At the PBEsol level, InB5Al2N8 [I-4m2, no. 119] shows an average volume per atom of 8.1 Å³ per atom.
According to CHGNet 0.3.0 (machine-learned potential), neodymium cuprate (Nd2CuO4) [I4/mmm, no. 139] (biaxially strained by +1.5% in the (001) plane) has an average volume per atom of 14.2 Å³ per atom. Experiment gives unstrained Nd2CuO4 (I4/mmm) a volume of 13.45 Å³/atom (20 K, diffraction).